TaReS2Se2 (P-6m2, #187)
functional: rev-vdW-DF2
mass per unit volume: 8.182 g cm⁻³
mean nearest-neighbour distance: 2.501 Å
unit-cell edge length a: 3.353 Å
lattice constant c: 12.28 Å
average of the 6 shortest interatomic distances from the Ta site: 2.585 Å

PdFeTe2Se2 (P2/m, #10)
functional: PBEsol
mass per unit volume: 7.635 g cm⁻³
mean nearest-neighbour distance: 2.450 Å
unit-cell edge length a: 5.308 Å
unit-cell edge length b: 3.511 Å
lattice constant c: 6.715 Å
angle between the a and c axes of the conventional cell: 90.06 deg

Ru2PtCuAl2 (P-4m2, #115)
functional: PBEsol
mass per unit volume: 8.859 g cm⁻³
mean nearest-neighbour distance: 2.465 Å
unit-cell edge length a: 4.160 Å
lattice constant c: 5.575 Å
average of the 10 shortest interatomic distances from the Ru site: 2.737 Å

YGa3N4 (C2/m, #12)
functional: PBE
mass per unit volume: 6.426 g cm⁻³
mean nearest-neighbour distance: 2.100 Å
unit-cell edge length a: 10.34 Å
unit-cell edge length b: 3.143 Å
lattice constant c: 5.683 Å
angle between the a and c axes of the conventional cell: 97.88 deg

Hg4S2SeTe (P1), P1 order with 50% unlike pairs
functional: PBEsol
mass per unit volume: 7.812 g cm⁻³
mean nearest-neighbour distance: 2.593 Å
unit-cell edge length a: 7.494 Å
unit-cell edge length b: 8.622 Å
lattice constant c: 8.640 Å

Ga4Se3S (P3m1, #156)
functional: r2SCAN+D3(BJ)
remark: doubtful
mass per unit volume: 4.793 g cm⁻³

MgMnSe2 (P-4m2, #115)
functional: PBE
mass per unit volume: 3.821 g cm⁻³
mean nearest-neighbour distance: 2.543 Å
unit-cell edge length a: 4.176 Å
lattice constant c: 5.909 Å
average of the 4 shortest interatomic distances from the Se site: 2.558 Å

SrZrO3 (P4/mbm)
functional: PBEsol
mass per unit volume: 5.464 g cm⁻³
mean nearest-neighbour distance: 2.190 Å
unit-cell edge length a: 5.748 Å
lattice constant c: 4.173 Å
shortest Zr–X distance (X any atom): 2.086 Å
expt.: SrZrO3 (Pnma): density 5.48 g/cm³

Al3Ga2P3As2 (R3m, #160)
functional: PBEsol
mass per unit volume: 3.612 g cm⁻³
mean nearest-neighbour distance: 2.384 Å
unit-cell edge length a: 3.919 Å
lattice constant c: 48.04 Å
average of the 4 shortest interatomic distances from the Al site: 2.405 Å

SrRh2P2 (I4/mmm)
functional: PBE
mass per unit volume: 6.326 g cm⁻³
mean nearest-neighbour distance: 2.544 Å
unit-cell edge length a: 3.960 Å
lattice constant c: 11.90 Å
average of the 20 shortest interatomic distances from the Sr site: 3.528 Å
expt.: a = 3.937, c = 11.715 Å (single crystal, 297.9 K, single-crystal X-ray diffraction)

Nb4S3Se4Te (P3m1, #156)
functional: r2SCAN+D3(BJ)
mass per unit volume: 5.810 g cm⁻³
mean nearest-neighbour distance: 2.560 Å
unit-cell edge length a: 3.434 Å
lattice constant c: 25.50 Å
average of the 6 shortest interatomic distances from the Nb site: 2.576 Å

TaWN2 (P4/mmm, #123)
functional: PBEsol
mass per unit volume: 15.91 g cm⁻³
mean nearest-neighbour distance: 2.161 Å
unit-cell edge length a: 3.080 Å
lattice constant c: 4.322 Å
average of the 6 shortest interatomic distances from the W site: 2.172 Å